Calculated properties

- Na₄RbI₅ (space group C2/m, No. 12), neutral I monovacancy (next to 4 Na and 2 Rb), 30-atom cell: PBEsol (remark: doubtful: the moment doesn't fit the electron count, so bands are partly filled on this k-mesh) total magnetization of the cell 0.751 μ_B, maximum local spin moment 0.029 μ_B
- Cr₅V₄ (space group I4/mmm, No. 139): HISS electronic density of states near the Fermi level (within about 0.2 eV) 0.597 states/eV per atom
- AlGa₂N₂P (space group Imm2, No. 44), neutral P on the N site, 30-atom cell, from the pure elements: PET-OMat-S (machine-learned potential) formation energy 1.1 eV
- rock-salt InTe, substitutional Zr impurity at the In site, 1 in 16: PET-OMAD-S (machine-learned potential) substitution energy -1.0 eV
- Ti₂HfC₂N (space group P3m1, No. 156), neutral C monovacancy (next to 6 Ti), 54-atom cell, from the pure elements: PBEsol formation energy 0.9 eV
- (1 1 0)-oriented ScY₄S₄ surface (space group I4/m, No. 87), 11.9 Å film: HSE06 work function φ 2.6 eV
- PtLaAs (space group P6̄m2, No. 187): PBEsol V/N 22 Å^3/atom
- TaPt (space group Pmma), (110) surface, 9.5 Å film: r²SCAN+rVV10 work function φ 4.6 eV
- Ni3AgCoCuSn2 (space group Pm): r²SCAN electronic density of states near the Fermi level (within about 0.4 eV) 0.612 states/eV per atom, spin polarisation in the vicinity of the Fermi level -20.84 %, maximum local spin moment 1.712 μ_B
- AlIn₂P₃ (space group P3m1, No. 156), substitutional Cd impurity at the In site (site 3 of 4), 1 in 16: r²SCAN0 theoretical ε(lowest unoccupied) − ε(highest occupied) 0.000 eV
- ScMnGe (space group P4/nmm), (001) surface, 13.4 Å film: r²SCAN electronic density of states near the Fermi level (within about 0.2 eV) 0.360 states/eV per atom, spin polarisation in the vicinity of the Fermi level -57.00 %, maximum local spin moment 3.905 μ_B
- HfGeO₄ (space group I4₁/a, No. 88), substitutional Mg impurity at the Hf site, 1 in 4: LDA total magnetization of the cell 2 μ_B, maximum local spin moment 0.132 μ_B
- (1 1 0)-oriented Mo₃Ti surface (space group Fm3̄m, No. 225), 6.6 Å film: PBEsol electronic density of states near the Fermi level (within about 0.2 eV) 1.182 states/eV per atom
- SnGe₄Si (space group Cm, No. 8): MACE-MPA-0 (machine-learned potential) Debye temperature derived from elastic moduli 293.9 K
- Co₅CrAs (space group P4/mmm, No. 123), neutral As on the Co site (12-fold site), 28-atom cell: PBEsol+DMFT maximum long-time d-shell magnetic moment in the paramagnetic phase 0.360 μ_B, largest equal-time local magnetic moment of any d shell 2.050 μ_B
- RuRh8, (100) film, about 8 Å thick ({110} on the underlying cubic axes), with Ni for the outermost Rh: r²SCAN theoretical Eg 0.0 eV
- Rh₈La₃Sr (space group R3m, No. 160), neutral Rh monovacancy (site 1 of 4), 36-atom cell: PBEsol electronic density of states near the Fermi level (within about 0.4 eV) 0.760 states/eV per atom
- (0 0 1)-oriented PbTe₂ surface (space group Pnnm, No. 58), 4.7 Å film: PET-OMat-S (machine-learned potential) specific surface energy 0.1 J/m2
- PtCa₂As₂ (space group C2/m, No. 12): HSE06 electronic density of states near the Fermi level (within about 0.2 eV) 0.202 states/eV per atom
- (1 1 0)-oriented SnPd₄Mg₅ surface (space group P4/mmm, No. 123), 8.8 Å film: HSE06 electronic density of states near the Fermi level (within about 0.2 eV) 0.291 states/eV per atom
- InHg₂CuS₄ (space group Pmn2₁, No. 31), substitutional Ni impurity at the Cu site, 1 in 4: r²SCAN total magnetization of the cell 1.074 μ_B, maximum local spin moment 0.948 μ_B
- VSn2 (space group I4/mcm): MS1 theoretical Eg 0.0 eV
- KTaO3 (space group Cmmm): TASK theoretical largest energy gap near the Fermi level 3.261 eV, theoretical ε(lowest unoccupied) − ε(highest occupied) 3.261 eV [experimental value: KTaO3 (perovskite, Pm-3m): band gap 3.6 eV]
- GaBAs₂ (space group P3m1, No. 156), neutral B on the As site (site 2 of 6), 48-atom cell, from the pure elements: PBEsol formation energy 2.3 eV
- Cd₆S₅Se (space group Cm, No. 8): PET-OMat-S (machine-learned potential) K0 51 GPa
- ZnSiPAs (space group I212121), Te substituting for P, 1 in 8: PET-OMAD-S (machine-learned potential) substitution energy 0.8 eV
- (1 0 0)-oriented Ag₃AuLa₃ surface (space group Imm2, No. 44), 5.6 Å film: r²SCAN electronic density of states near the Fermi level (within about 0.2 eV) 0.786 states/eV per atom
- (101̄0)-oriented AlCoU surface (space group P6̄2m, No. 189), 11.2 Å film: PBEsol theoretical Eg 0.0 eV [experimental value: bulk AlCoU (ZrNiAl type, P-62m): band gap 0 eV (a metal, no gap)]
- Os₂Th (space group Fd3̄m, No. 227), neutral Th monovacancy, 24-atom cell: mBEEF electronic density of states near the Fermi level (within about 0.4 eV) 0.960 states/eV per atom
- 2H-WS₂, isolated sheet, 2 layers: r²SCAN+rVV10 E_vac − E_VBM 5.5 eV [experimental value: WS2 (R3m): ionisation energy 5.74 eV (film, 1 layer)]
- Al₂NiPtTi₂ (space group P6̄m2, No. 187), neutral Al on the Pt site, 36-atom cell: HSEsol electronic density of states near the Fermi level (within about 0.4 eV) 0.529 states/eV per atom
- CsPb2Cl5 (space group Immm), (100) surface, 4.3 Å film: HSE06 theoretical Eg 4.6 eV [experimental value: CsPb2Cl5 (I4/mcm): optical gap 4.27 eV (from a direct Tauc plot, at an unstated temperature, by optical absorption, on a thin single-crystal plate)]